{"formula": "rock-salt SrTe", "sg": "Fm-3m", "experimental value": "smallest direct gap 3.6 eV (optical spectroscopy)", "xc": "PBEsol0", "calculated band-gap energy [eV]": 2.99}
{"formula": "GaAlN2", "sg": "R3m", "xc": "mBJ", "calculated band-gap energy [eV]": 3.74}